First-principles data

BaSnAs (P21/m) by r2SCAN meta-GGA => calculated band gap 0.00 eV
CdPbBr2I2 (C2/m, #12), sheared by +3.38% between the [010] and [001] axes by HISS => calculated band gap 3.76 eV
Sn4Ni (I4/mmm, #139), (001) biaxial strain, ε = -2.4% by HSE06 hybrid DFT => calculated band gap 0.00 eV
AlGaSeS (P3m1, #156), -3% biaxial strain parallel to (0001), zero out-of-plane strain by evGW0@r2SCAN => calculated band gap 2.34 eV
Ga4P3Sb (P-43m, #215) by DFT (PBEsol) => calculated band gap 0.35 eV
Hf2TiZrO8 (Immm, #71), lattice parameters set to ZrTiGe2O8 values by TASK => calculated band gap 3.98 eV
AuPS2 (Cm, #8), uniaxial strain ε = +0.8% along [001] by DFT-LDA (remark: doubtful: the k-points may have missed a band edge, or a crossing of bands) => calculated band gap 0.18 eV
Zr2HfScN (P4/mmm, #123) by HSEsol+SOC => calculated band gap 0.00 eV
InZrSc2 (P4/mmm, #123), (001) biaxial strain, ε = +1% by r2SCAN meta-GGA => calculated band gap 0.00 eV
hafnium disulphide (R-3m, #166), uniaxial strain ε = -0.5% along [0001] by HSE06+D3 => calculated band gap 1.84 eV [experimental value: HfS2 (P-3m1): band gap 2.06 eV (an indirect gap, at 20 K, by optical transmittance and thermoreflectance, on a single crystal)]
As2S2Te (R3m, #160) by PBE0 => calculated band gap 1.80 eV
BiCa4TeSBr (I-4m2, #119) by revM06 => calculated band gap 3.33 eV